Simulation summary

When lonsdaleite elemental silicon (+0.75% biaxial strain in the (0001) plane) is calculated with PBEsol, the average volume per atom is 20.3 Å³ per atom. Measurements on unstrained Si (Fd-3m) find a volume of 20.02 Å³/atom (298 K, diffraction). When Sn₃GeO₈ [P4̄m2] (at 2.5 GPa) is calculated with PBEsol (remark: without LO-TO splitting), the highest Γ-point phonon frequency is 780 cm⁻¹. We ran PBEsol on SnSi₃O₈ [P4̄] and found that its formation energy from the elements is -2.45 eV/atom. We ran PBEsol on GaAl3PAs3 [Cm] (-1.5% biaxial strain in the (010) plane) (remark: without LO-TO splitting) and found that its highest Γ-point phonon frequency is 427 cm⁻¹.